DFT results

Compound; Symmetry; Functional; Result; measured
rhombohedral SiP (silicon phosphide); R3̄m; r2SCAN+rVV10; computed minimum direct band gap 2.25 eV; SiP (Cmc21): band gap 1.71 eV
monoclinic Cu₂InGaTe₂Se₂; C2; r2SCAN+rVV10; "4p orbital population per Se atom (occupied states) 4.6; mean energy of the filled selenium 4p states measured from the valence band edge -3.85 eV"; -
rhombohedral Li₈NpTe₆; R3̄; r2SCAN+rVV10; absolute local spin moment on Np including SOC 3.10 μB; -
monoclinic Sr₂Rh₂Al₃; C2/m; r2SCAN meta-GGA; "minimum rhodium–aluminum bond distance d_min 2.53 Å; minimum strontium–rhodium bond distance d_min 3.10 Å"; -
cubic Ba₄YNb₃O₁₂; Im3̄m; r2SCAN meta-GGA; density of states at the Fermi energy 0.29 per eV per atom; -
monoclinic RbCuCl₃ (rubidium copper trichloride); C2/c; r2SCAN meta-GGA; E(VB) − E(VB−1) in the spin channel of the valence-band maximum 0.00 eV; -
SbAt3Br2Cl6; P-1; r2SCAN+rVV10; "minimum antimony–chlorine bond distance d_min 2.36 Å; minimum astatine–bromine bond distance d_min 2.61 Å; NN At–At separation 3.06 Å"; -
trigonal Ba₃CdU₂S₉; P3̄m1; r2SCAN+rVV10; "E_hull 29 meV per atom; cohesive energy 5.02 eV atom⁻¹; ρ 5.26 g/cm3; energy of formation including the spin-orbit interaction -1.855 eV atom⁻¹"; -
tetragonal HfIr₃Al₂; P4/mmm; r2SCAN meta-GGA; enthalpy of formation -1.05 eV atom⁻¹; -
tetragonal HfNi₄Zn₈; I4/mmm; r2SCAN meta-GGA; enthalpy of formation -0.24 eV atom⁻¹; -
orthorhombic Mg₃CuGa₂; Pnma; r2SCAN meta-GGA; "mean Mg Bader volume 7.2 Å^3; mean Cu Bader volume 20.9 Å^3; mean Ga Bader volume 32.8 Å^3"; -
orthorhombic KPH₂S₄; I222; r2SCAN meta-GGA; "minimum hydrogen–sulfur bond distance d_min 1.67 Å; minimum phosphorus–sulfur bond distance d_min 2.06 Å; minimum potassium–sulfur bond distance d_min 3.30 Å"; -
YAg2F6; Immm; r2SCAN meta-GGA; "unscreened plasma frequency 1.24 eV; rms electron group velocity at E_F 1.98 ×10⁵ m/s; ρ_0λ product 62.8 ×10⁻¹⁶ Ω m²; ħω_p,min 0.15 eV; ħω_p (max) 2.11 eV; best-axis ρλ 21.9 ×10⁻¹⁶ Ω m²"; -
orthorhombic Nb₂CoIr₅; Amm2; r2SCAN meta-GGA; "mean Nb Bader volume 11.3 Å^3; mean Co Bader volume 10.9 Å^3; mean Ir Bader volume 16.5 Å^3"; -
orthorhombic NaCeP₂O₇; Pnma; r2SCAN+U; electron effective mass along the a axis 9.9 m_e; -
monoclinic Pd₈Ge₂As; C2/m; r2SCAN meta-GGA; density of states at the Fermi energy 0.32 per eV per atom; -